Computed values

Cs3TaSnAs4 in Cmc21, orthorhombic
functional: HSE
computed minimum direct energy gap: 1.33 eV

β′-LiNiPO4
functional: HSE
computed minimum direct energy gap: 5.30 eV
crystallographic density D_x: 3.98 g/cm³
energy above the lowest-energy combination of other phases: 5 meV per atom
experimental value: LiNiPO4 (Pnma): optical gap = 5.1 eV (powder, main absorption edge in diffuse reflectance)

Li4BiS2Br3 in P3m1, trigonal
functional: HSE
computed minimum direct energy gap: 2.52 eV

LaLuO2F2 in P2/c
functional: HSE
computed minimum direct energy gap: 6.35 eV
crystallographic density D_x: 7.03 g/cm³
energy above the lowest-energy combination of other phases: 16 meV per atom

Nb2TeSeBr6 in P2, monoclinic
functional: HSE
computed minimum direct energy gap: 1.74 eV

Cs3Ag3Bi2 in I-43m, cubic
functional: HSE
computed minimum direct energy gap: 0.85 eV

CsCuHfTe2S in Cmcm
functional: HSE
computed minimum direct energy gap: 0.64 eV

La2TiH2O4 in I4/mmm, tetragonal
functional: r²SCAN
computed minimum direct energy gap: 1.05 eV

K4BaS3 in P63/mmc, hexagonal
functional: HSE
computed minimum direct energy gap: 3.39 eV

KSr2ScSe4 in P2/c
functional: HSE
computed minimum direct energy gap: 2.60 eV

HgTiO3 in R-3c, rhombohedral
functional: HSE
computed minimum direct energy gap: 2.86 eV
crystallographic density D_x: 8.71 g/cm³
energy above the lowest-energy combination of other phases: 102 meV per atom

NaV2F6 in P4/n
functional: PBE+U
computed minimum direct energy gap: 0.56 eV

NaGaH3 in C2/m
functional: HSE
computed minimum direct energy gap: 3.96 eV
crystallographic density D_x: 2.33 g/cm³

Sr2MgO2Cl2 in I4/mmm, tetragonal
functional: HSE
computed minimum direct energy gap: 5.73 eV
crystallographic density D_x: 3.96 g/cm³

BaFe2Se4 in I4/m, tetragonal
functional: HSE
computed minimum direct energy gap: 2.25 eV

TlCuTe in Pnma
functional: HSE
computed minimum direct energy gap: 1.34 eV

Al(OH)3 in Cm, monoclinic
functional: r2SCAN+rVV10
computed minimum direct energy gap: 6.11 eV

CaZr(BO3)2 in P63/m
functional: HSE
computed minimum direct energy gap: 6.23 eV

BaSrP2Se6 in Pc, monoclinic
functional: HSE
computed minimum direct energy gap: 3.19 eV

chalcopyrite LiInSe2
functional: HSEsol
computed minimum direct energy gap: 2.56 eV
crystallographic density D_x: 4.55 g/cm³
energy above the lowest-energy combination of other phases: -68 meV per atom
experimental value: LiInSe2 (Pna21): band gap = 2.83 eV (300 K, UV-vis-NIR transmission); LiInSe2 (orthorhombic, Pna21): density = 4.47 g/cm³

Cu2HgI4 in P-42m, tetragonal
functional: HSE
computed minimum direct energy gap: 1.46 eV
experimental value: Cu2HgI4 (I-42m): band gap = 1.96 eV (film, optical measurement)

Rb2AuRhBr6 in Fm-3m, cubic
functional: HSEsol
computed minimum direct energy gap: 1.02 eV
computed energy gap including spin-orbit interaction: 0.32 eV
crystallographic density D_x: 5.55 g/cm³
energy above the lowest-energy combination of other phases: 102 meV per atom

Li7Cd4Al2P7 in P1
functional: HSE
computed minimum direct energy gap: 2.31 eV

Cu2GaSe2I in P-4m2, tetragonal
functional: HSE
computed minimum direct energy gap: 0.98 eV

NaTlF2 in Pbcm, orthorhombic
functional: HSE
computed minimum direct energy gap: 4.87 eV

Cs2FeAuBr6 in I4/mmm, tetragonal
functional: r2SCAN+rVV10
computed minimum direct energy gap: 0.38 eV

AgBa2GaO4 in P4/mmm, tetragonal
functional: HSE
computed minimum direct energy gap: 3.17 eV

CsRbV2H6 in P-6m2, hexagonal
functional: HSE
computed minimum direct energy gap: 3.67 eV
crystallographic density D_x: 3.14 g/cm³

CuAuIBr in Cmme, orthorhombic
functional: HSE
computed minimum direct energy gap: 1.93 eV

Ba3MgSi2O8 in P-3m1, trigonal
functional: HSE
computed minimum direct energy gap: 6.74 eV

Na2CrF4 in P21/c, monoclinic
functional: r²SCAN
computed minimum direct energy gap: 2.16 eV

Li2Be2O3 in I213, cubic
functional: HSE
computed minimum direct energy gap: 6.74 eV
crystallographic density D_x: 2.07 g/cm³